DFT results

compound & space group & system & method & remark & volume per atom [Å3/atom] & expt. \\
\hline
K$_2$NaUI$_6$ & Fm$\bar{3}$m & - & GGA-PBEsol & - & 45 & - \\
C$_4$H$_{10}$F$_4$PbS$_2$ & P2$_1$/c & - & r2SCAN+D3(BJ) & - & 11 & - \\
AuCu$_2$Mg & I$\bar{4}$m2 & - & EAM (force field) & - & 16 & - \\
L12 lanthanum tristannide & Pm$\bar{3}$m & - & HSE06 hybrid DFT & - & 27 & volume 27.34 Å³/atom (diffraction) \\
MAX-phase Ti$_2$CGe & - & - & vdW-DF-cx & - & 13 & - \\
Cs$_3$Rb$_2$CuSbAs & R3m & - & GGA-PBEsol & - & 38 & - \\
MnFe5GeGa & Amm2 & +0.5% uniaxial strain along [010] & HSE06 hybrid DFT & doubtful & 14 & - \\
ZnScBi & P4/nmm & - & GGA-PBEsol & - & 23 & - \\
WNi$_7$ & P$\bar{6}$m2 & - & r2SCAN meta-GGA & - & 11 & - \\
VReFe$_4$ & F$\bar{4}$3m & - & vdW-DF2 & doubtful & 13 & - \\
RhAuCu$_4$ & Pmmm & biaxial ε$_∥$ = +1.5%, (001) plane & PET-OMAD-S (machine-learned potential) & - & 13 & - \\
YB$_2$C$_2$ & P4/mbm & - & PET-MAD-S 1.6 (machine-learned potential) & - & 10 & - \\
Pb$_2$ZnS$_3$ & Immm & - & PET-OMat-S (machine-learned potential) & - & 24 & - \\
Y$_3$Al & Pm$\bar{3}$m & - & GGA-PBEsol & - & 26 & - \\
AgZnGa$_2$ & Cmcm & - & r2SCAN meta-GGA & - & 18 & - \\
potassium hexafluoroaluminate (K$_3$AlF$_6$) & R$\bar{3}$ & - & r2SCAN meta-GGA & - & 15 & - \\
B1-molybdenum mononitride & - & - & SevenNet-0 (machine-learned potential) & - & 10 & MoN (P63mc): volume 10.01 Å³/atom (diffraction) \\
Cs$_2$Na$_2$HfTe$_4$ & C222 & - & MACE-MPA-0 (machine-learned potential) & - & 45 & - \\
La3AsOS2 & C2/m & - & r2SCAN meta-GGA & - & 25 & - \\
CaCu$_2$O$_3$ & Pmmn & biaxial ε$_∥$ = -1%, (001) plane & r2SCAN meta-GGA & - & 12 & - \\
Zr$_{12}$In$_2$BiAs & Fm$\bar{3}$ & - & PET-MAD-S 1.6 (machine-learned potential) & - & 22 & - \\
RbBrCl2 & R-3m & - & GGA-PBEsol & - & 29 & - \\
TiCrNi$_6$ & Pmm2 & - & GGA-PBEsol & - & 11 & - \\
In$_6$GaAlN$_8$ & P3m1 & - & r2SCAN meta-GGA & - & 14 & - \\